First-principles data

Compound  Symmetry  Theory  Remark  Result  measured
K2AsP2  Fmmm  optB86b-vdW  -  formation energy per atom -0.46 eV per atom  -
Ti4VC5  I4/mmm  r²SCAN  -  ρ 5.09 g/cm3; energy relative to the most stable decomposition products 21 meV per atom; cohesive energy (E_coh) 7.03 eV per atom; total density of states (TDOS) at EF 0.25 per eV per atom  -
Sc5SiSe5  #12  r²SCAN  -  calculated band-gap energy 0.00 eV  -
NdZnAsO  #166  r²SCAN  4f levels left out  calculated band-gap energy 1.11 eV  NdZnAsO (P4/nmm): band gap = 1.9 eV (optical)